L12 Pt3Ti, +1% uniaxial strain along [111] by EAM (force field) → mean atomic volume 15.5 Å³/atom [lab value: unstrained Pt3Ti (Pm-3m): volume = 14.80 Å³/atom (diffraction)]